Computed values

Crystal  Space group  System  experiment  Method  Remark  Result
Mg2Ta2Ir3  R-3m, #166  Ag at the Ir position (Ag_Ir) (11-fold site), 1-in-12 replacement  -  r2SCAN+SOC  doubtful: it includes the strain energy of another functional's geometry  substitutional energy 2.68 eV
ordered Cd0.6Hg0.4S  Imm2, #44  -  -  r2SCAN meta-GGA  -  a-axis length 4.179 angstrom; lattice parameter b 20.86 angstrom; unit-cell edge length c 5.905 angstrom; theoretical density 5.799 g/cc; mean nearest-neighbour distance 2.551 angstrom; minimum interatomic distance 2.547 angstrom
AgZn7Ga4  P-3m1, #164  -  -  HSE12s  -  electronic density of states near the Fermi level (within about 0.4 eV) 0.273 states/eV per atom
Sr2Pb4O4Br3Cl  P1  -  -  r2SCAN+rVV10  -  mean Br–neighbor distance (2 nearest neighbors) 3.020 angstrom
Co8Cu(001) surface  I4/mmm, #139  thickness t = 3.5 Å  -  r2SCAN meta-GGA  -  electronic density of states near the Fermi level (within about 0.2 eV) 0.657 states/eV per atom; spin polarization P close to the Fermi level -57.84 %; largest on-site spin moment 2.003 μ_B
LaTi3O7  P21/m, #11  Cl at the O position (Cl_O) (site 5 of 7), 1-in-28 replacement  -  HSE06 hybrid DFT  doubtful: a missing or small moment may come from starting with too little spin, or none  electronic density of states near the Fermi level (within about 0.4 eV) 0.084 states/eV per atom
Ni2Mo3O8  P63mc  Al substituting for Ni (4-fold site), 1 in 4  -  AM05  -  net spin magnetization integrated over the cell 5 μ_B; largest on-site spin moment 1.443 μ_B
FeIr8  I4/mmm, #139  -  -  MACE-MPA-0 (machine-learned potential)  -  elastic stiffness c44 243.3 GPa; ν_VRH 0.267; isotropic aggregate VP 5.673 km s⁻¹; vt (polycrystal) 3.197 km s⁻¹; Debye temperature from elastic constants 437.2 K
GaBAs2  P3m1  neutral B-on-Ga antisite (site 1 of 3), 48-atom cell  -  DFT (PBEsol)  -  computed HOMO-LUMO gap 0.092 eV; computed largest Eg near the Fermi energy 0.387 eV
TlInTiF6  Cm, #8  -  -  DFT (PBEsol)  -  softest optical mode frequency at q = 0 (negative if unstable) 32.09 cm^-1
Ti3VN4  Pm-3m, #221  -  -  DFT-LDA  -  electronic density of states near the Fermi level (within about 0.4 eV) 0.528 states/eV per atom; largest on-site spin moment 0.000 μ_B
Pt2Ni3Si2  C2/m, #12  -  -  r2SCAN meta-GGA  -  a-axis length 8.146 angstrom; lattice parameter b 3.642 angstrom; unit-cell edge length c 6.163 angstrom; theoretical density 11.97 g/cc; mean nearest-neighbour distance 2.340 angstrom; conventional-cell β 109.2 deg
ordered In0.375Ga0.625As0.875Sb0.125  P1, #1  Al at the Ga position (Al_Ga) (site 2 of 5), 1-in-10 replacement  -  DFT (PBEsol)  -  substitutional energy -0.23 eV
Sc6Sb2As3Te  C2/m, #12  -  -  vdW-DF2  -  electronic density of states near the Fermi level (within about 0.4 eV) 0.331 states/eV per atom
Rh2PdAl3  P4/mmm  -  -  DFT (PBEsol)  -  electronic density of states near the Fermi level (within about 0.4 eV) 0.323 states/eV per atom; arithmetic mean of the Voigt and Reuss shear moduli 82.40 GPa; Hill Young's modulus EH 216.8 GPa; elastic stiffness c11 314.2 GPa; elastic stiffness c12 120.4 GPa; elastic stiffness c13 168.0 GPa
Sc3MoN4  P2/c, #13  -  -  DFT (PBEsol)  -  heat of formation -1.73 eV per atom
Ca2Ir3NiGe4  C222, #21  Sn at the Ge position (Sn_Ge) (site 1 of 3), 1-in-12 replacement  -  DFT-LDA  doubtful: it includes the strain energy of another functional's geometry  substitutional energy 0.65 eV
GaAl2N3  Cc  (010) surface, 9.4 Å film  -  SevenNet-0 (machine-learned potential)  -  specific surface energy 1.93 J/m²
HfRhAs  Pnma  neutral B interstitial, 24-atom cell  -  HISS  -  electronic density of states near the Fermi level (within about 0.4 eV) 0.248 states/eV per atom
CaMgLaAg  P4mm  Li substituting for Mg, 1 in 8  -  r2SCAN+SOC  -  electronic density of states near the Fermi level (within about 0.4 eV) 0.816 states/eV per atom
Hf2NiCu3Ga2  P3m1, #156  -  -  MACE-MPA-0 (machine-learned potential)  without LO-TO splitting  highest-frequency Γ mode without LO–TO splitting 223 cm^-1
Sr2Pt4NiSi3  P-4m2  Ga substituting for Si (5-fold site), 1 in 12  -  HSEsol  -  electronic density of states near the Fermi level (within about 0.4 eV) 0.421 states/eV per atom
Zr3Ti3Au2  Pmm2  neutral Au vacancy (site 1 of 2), 32-atom cell  -  HSE06 hybrid DFT  -  electronic density of states near the Fermi level (within about 0.4 eV) 0.681 states/eV per atom
L12 Fe3Ga  -  -  Fe3Ga (Fm-3m): ordered moment 1.7 μB (for Fe)  TM  -  electronic density of states near the Fermi level (within about 0.4 eV) 0.570 states/eV per atom; spin polarization P close to the Fermi level -29.89 %; largest on-site spin moment 2.385 μ_B